[r²SCAN] InGaS3 (space group R3m, No. 160): volume = 23 A^3/atom
[r2SCAN+rVV10] PbSe (space group R-3, No. 148): volume = 31 A^3/atom [measured: PbSe (Fm-3m): volume 28.45 Å³/atom (120 K, diffraction)]
[r²SCAN] TiOBr (space group Pmmn, No. 59): volume = 19 A^3/atom [measured: volume 18.77 Å³/atom (diffraction)]
[r2SCAN+rVV10] Li3YBr6 (space group C2/m, No. 12): volume = 26 A^3/atom
[r²SCAN] Mn2GeN3 (space group Cmc2_1, No. 36): volume = 12 A^3/atom
[r²SCAN] Lu4Pt7As6 (space group Im-3m, No. 229): volume = 18 A^3/atom
[LAK] Mg2ZnP2 (space group P3m1, No. 156): volume = 18 A^3/atom
[GGA-PBE] Sc2TiNi2Si3 (space group Cmcm, No. 63): volume = 15 A^3/atom
[r²SCAN] CaLa2Sb2 (space group P4/mbm, No. 127): volume = 33 A^3/atom
[r²SCAN] Mg2TiO4 (space group Pnma, No. 62): volume = 11 A^3/atom
[r2SCAN+U] La2CuTiO6 (space group P2/m): volume = 12 A^3/atom
[r²SCAN] TiFe4Al8 (space group I4/mmm, No. 139): volume = 14 A^3/atom
[r2SCAN+rVV10] PbBiO2I2 (space group P4/mmm, No. 123): volume = 26 A^3/atom
[r2SCAN+D4] LuTeF7 (space group P42_12, No. 90): volume = 14 A^3/atom
[r²SCAN] CaPbFe2O5 (space group Amm2): volume = 12 A^3/atom
[HSE] orthorhombic LaFeO3 (space group Pnma): volume = 12 A^3/atom [measured: volume 12.14 Å³/atom (275 K, diffraction)]
[GGA-PBE] SrCuAs (space group P6_3/mmc, No. 194): volume = 23 A^3/atom
[HSE] K2Be2O3 (space group I2_13, No. 199): volume = 15 A^3/atom
[r2SCAN+D4] BF3 (space group P2_12_12_1, No. 19): volume = 13 A^3/atom [measured: BF3 (P-1): volume 14.54 Å³/atom (diffraction)]
[r²SCAN] LuCo4Ge2 (space group P4_2/mnm, No. 136): volume = 14 A^3/atom
[r2SCAN+rVV10] CuMnSe2 (space group I-42d, No. 122): volume = 22 A^3/atom
[r2SCAN+rVV10] As2Se2S (space group P2_1/m, No. 11): volume = 23 A^3/atom
[r2SCAN+rVV10] RbCdBr3 (space group Pm-3m, No. 221): volume = 33 A^3/atom
[r2SCANh] NaLiZnCl4 (space group I-4): volume = 24 A^3/atom
[r²SCAN] Li2CoOS (space group Imm2): volume = 12 A^3/atom
[HSE] Hf11Ge5O32 (space group P-4, No. 81): volume = 11 A^3/atom
[r²SCAN] Li3Ga (space group Fm-3m, No. 225): volume = 16 A^3/atom
[r2SCAN+rVV10] cubic LiZnSb: volume = 21 A^3/atom
[GGA-PBE] γ′-Co4N: volume = 10 A^3/atom
[r²SCAN] KLi6AsSe2 (space group P4/nmm, No. 129): volume = 18 A^3/atom
[r²SCAN] Zn2AuGaO4 (space group R3m): volume = 12 A^3/atom
[r²SCAN] FeRhSb (space group F-43m): volume = 18 A^3/atom